Simulation summary

1. In3GaP4 (Cm), +1.5% biaxial strain in the (001) plane: HSE06@PBE theoretical band gap 1.00 eV [experimental value: In0.75Ga0.25P (P63mc): band gap = 1.6 eV (nanostructure, 10 K, photoluminescence assigned to band-to-band emission)]
2. ZnPb2O3, isolated sheet: r2SCAN+rVV10 ionization potential 4.38 eV